Computed values

formula, symmetry, system, method, remark, result, observed
LuMn6FeO12, C2/m, -, PBE+U, -, largest on-site spin moment 4.050 μ_B, -
C₅H₁₂O₄, #82, -, rVV10, -, volume 7.3 Å^3/atom, "volume = 7.49 Å³/atom (15 K, diffraction)"
WTa, Cmme, on the lattice of WMo, SCAN, -, calculated band-gap energy 0.00 eV, -
BaLaMn₂S₅ (barium lanthanum manganese sulfide), #123, +0.75% isotropic strain within the (001) plane, hybrid DFT (HSE06), -, largest on-site spin moment 4.183 μ_B, -
C₂₀H₁₆, #2, P = 4.5 GPa, HSE06+D3, -, calculated minimum direct energy gap 3.576 eV; mh* (harmonic average over directions) 2.378 mₑ, -
LiAgAlInS4, I-4, -, PET-OMat-S (machine-learned potential), -, heat of formation -0.87 eV per atom, -
ZrNi₄Sb (zirconium nickel antimonide), #216, "(001)-plane biaxial strain: +2.4%, cell clamped out of plane", DFT (PBEsol), -, mean nearest-neighbor separation 2.576 Å; shortest Sb–neighbor distance in the first coordination shell 2.848 Å; maximum first-shell Sb–neighbour separation r_max 3.013 Å, -
BaCrS₂ (barium chromium sulfide), #129, +1.5% isotropic strain within the (001) plane, MACE-MPA-0 (machine-learned potential), -, strain energy Es 4.116 meV/atom; mean in-plane stress σ∥ (positive = tensile) 1.740 GPa, -
Y₂MnPt₃Si₄ (yttrium manganese platinum silicide), #115, -, r2SCAN+rVV10, -, volume 16.5 Å^3/atom, -
MnPt2Ga, Fm-3m, -, rSCAN, -, calculated band-gap energy 0.00 eV, -
Ba₂Lu₂S₅ (barium lutetium sulfide), #46, -, DFT (r2SCAN), -, mh* (harmonic average over directions) 0.500 mₑ, -
Ti-Nb-Cu-Al compound TiNbCu₄Al₂, #123, +2% isotropic strain within the (001) plane, DFT (PBEsol), -, volume 13.6 Å^3/atom, -
AgSe2O5, C2/c, -4.5% biaxial strain in the (001) plane, rev-vdW-DF2, -, volume 14.6 Å^3/atom, -
V2TiMoS8, Pmm2, -, r2SCAN+D3(BJ), -, magnetic moment 0.14 μB/atom, -
Mo₂Y₂O₇ pyrochlore, -, "uniaxial ε_[001] = +1.6%, ε⊥ = 0", DFT (r2SCAN), -, magnetic moment 0.36 μB/atom, -
Cr-Ru compound Cr₂Ru, #164, -, r2SCAN+rVV10, doubtful, volume 13.0 Å^3/atom, -